DFT results

Q: What does GGA-PBEsol give for PbHfGe<sub>2</sub>O<sub>8</sub> (space group C2/m, monoclinic)?
A: The volume is 11.3 Å³/atom.

Task: estimate the rVV10 result for GeSb<sub>2</sub>S<sub>4</sub> (space group R-3m, rhombohedral) (ε<sub>biax</sub> = -1% in the (0001) plane).
Answer: volume 23.7 Å³/atom

Task: estimate the HSE12s result for Mo<sub>3</sub>Ta<sub>2</sub>W (space group Cmm2, orthorhombic).
Answer: volume 16.2 Å³/atom

Q: What does rigid-ion Morse (force field) give for Ni2SiO4 (space group Fd-3m) (-1.6% biaxial strain in the (110) plane)?
A: The volume is 9.3 Å³/atom.
When unstrained Ni2SiO4 (Fd-3m) is measured, the volume is 9.30 Å³/atom (296 K, diffraction).

Task: estimate the r²SCAN result for ZnCdPdSc (space group F-43m, cubic).
Answer: volume 17.3 Å³/atom

Q: What does PET-OMAD-S (machine-learned potential) give for GeSi<sub>7</sub> (space group P3m1, trigonal)?
A: The volume is 20.3 Å³/atom.

Q: What does GGA-PBEsol give for Pb<sub>2</sub>GeSi<sub>7</sub> (space group Imm2, orthorhombic)?
A: The volume is 23.5 Å³/atom.

Q: What does PET-OMAD-S (machine-learned potential) give for lead sulphide (space group P2<sub>1</sub>/m, monoclinic) (at a pressure of 6 GPa)?
A: The volume is 24.3 Å³/atom.
When PbS (Fm-3m) at ambient pressure is measured, the volume is 25.91 Å³/atom (150 K, diffraction).

Q: What does GGA-PBEsol give for SnNbTi<sub>2</sub> (space group Ama2, orthorhombic)?
A: The volume is 17.6 Å³/atom.

Task: estimate the PBEsol+D3(BJ) result for SiSeS (space group I212121).
Answer: volume 22.0 Å³/atom

Q: What does HSE06+D3(BJ) give for Sb<sub>2</sub>Se<sub>2</sub>Te (space group R3m, rhombohedral) (uniaxial strain ε = -3% along [0001])?
A: The volume is 26.5 Å³/atom.
When unstrained Sb2Se2Te (R3m) is measured, the volume is 28.79 Å³/atom (diffraction).

Q: What does r²SCAN+D3(BJ) give for PtTa<sub>5</sub> (space group C2/m, monoclinic)?
A: The volume is 17.2 Å³/atom.

Task: estimate the LAK result for GaAg<sub>5</sub>Ca (space group I-4m2, tetragonal).
Answer: volume 21.0 Å³/atom

Q: What does r²SCAN give for AlZn<sub>2</sub>KS<sub>4</sub> (space group I-42m, tetragonal)?
A: The volume is 22.1 Å³/atom.

Task: estimate the GGA-PBEsol result for TaCuNa<sub>2</sub>S<sub>4</sub> (space group I-42m, tetragonal).
Answer: volume 23.4 Å³/atom

Q: What does HSE give for GaTlSrP<sub>2</sub> (space group C2/m, monoclinic)?
A: The volume is 24.9 Å³/atom.